crystal & symmetry & system & functional & remark & result & measured \\
\hline
Na2CuO3 & P-1 & no spin & r2SCAN & - & calculated density 3.71 g/cm^3; atomization energy per atom 3.57 eV atom⁻¹ & - \\
orthorhombic Na$_2$ZnSi & Cmcm, orthorhombic & - & PBE & - & net magnetic moment μ 0.00 Bohr magnetons per atom & - \\
Lu2O3 & Pnma & - & HSE06 & - & calculated smallest valence-to-conduction band separation at the same k-point 5.68 eV; calculated density 9.97 g/cm^3; decomposition energy ΔE$_d$ (compound minus competing phases) 119 meV per atom & Lu2O3 (Ia-3): density 9.41 g/cm³; Lu2O3 (cubic, Ia-3): band gap 5.8 eV \\
orthorhombic NiSeO$_4$ & Cmcm, orthorhombic & - & r2SCAN & - & maximum magnetic moment on an individual atom 1.66 μ_B; magnetic polarization J 0.00 T; lowest energy among non-FM spin configurations, referenced to FM -21 meV per magnetic atom & - \\
monoclinic BiGaO$_3$ & Cm, monoclinic & gap: HSE06, wavelength: 589, thickness: 500 & r2SCAN+rVV10 with independent particles and HSE06's gap, at long wavelengths & - & static refractive index in the independent-particle approximation 2.24; Δn(ω→0) in the IPA 0.133 & - \\
tetragonal Ce$_2$CoCu$_3$Si$_4$ & P4$_2$/nnm, tetragonal & - & r2SCAN & - & calculated density 6.60 g/cm^3; decomposition energy ΔE$_d$ (compound minus competing phases) 9 meV per atom; atomization energy per atom 4.92 eV atom⁻¹; density of states at the Fermi energy 0.74 per eV per atom & - \\
tetragonal LiZnN & I-4, tetragonal & - & r2SCAN & - & calculated energy gap 1.00 eV & LiZnN (F-43m): band gap 1.91 eV (at an unstated temperature) \\
NdH(BH4)2 & Cm & - & r2SCAN & - & V/N 10.5 A^3/atom & - \\
monoclinic Li$_9$Sn$_2$Si & Pm, monoclinic & - & the RPA on formation and cohesion (on PBEsol's orbitals) & from white Sn & energy of formation from the elements within the RPA -0.37 eV atom⁻¹ & - \\
rhombohedral CuNiMn$_3$O$_8$ & R3m, rhombohedral & - & r2SCAN+U & - & V/N 10.6 A^3/atom & - \\
rhombohedral Be$_4$WN$_4$ & R3m, rhombohedral & - & PBE & - & enthalpy of formation -0.90 eV atom⁻¹ & - \\
monoclinic C$_2$SbH$_6$Cl & P2$_1$/m, monoclinic & - & r2SCAN+rVV10 & - & enthalpy of formation -0.24 eV atom⁻¹ & - \\